* monoclinic Ga₂Al₄As₃Sb₃ [Cm, #8]: PBE+D3(BJ) (remark: doubtful: it includes the strain energy of another functional's geometry) formation energy -0.2 eV per atom
* WHf3Se5Te3 [P3m1]: DFT (r2SCAN) (remark: doubtful: it includes the strain energy of another functional's geometry) formation energy -0.9 eV per atom
* CsCl-type RuGa: DFT (r2SCAN) formation energy -0.3 eV per atom [measured: formation enthalpy -70.8 kJ/mol, or -0.3669 eV/atom (powder, high-temperature direct synthesis calorimetry)]
* zinc-blende SiGe: DFT (PBEsol) formation energy 0.0 eV per atom
* tetragonal Ti-Ta-Co-Ni compound Ti₂Ta₂Co₅Ni [P4mm, #99]: DFT (r2SCAN) (remark: doubtful: it includes the strain energy of another functional's geometry) formation energy -0.2 eV per atom
* cubic Co-Al compound CoAl₃ [Pm3̄m, #221]: SCAN (remark: doubtful: it includes the strain energy of another functional's geometry) formation energy -0.2 eV per atom [measured: CoAl3 (phase not stated): formation enthalpy -0.395 eV/atom (298 K)]
* monoclinic tantalum niobium titanium carbide Ta₃NbTi₂C₆ [Pm, #6]: SCAN (remark: doubtful: it includes the strain energy of another functional's geometry) formation energy -0.8 eV per atom
* β-Sn3N4 [P63/m]: MS2 (remark: doubtful: it includes the strain energy of another functional's geometry) formation energy 0.2 eV per atom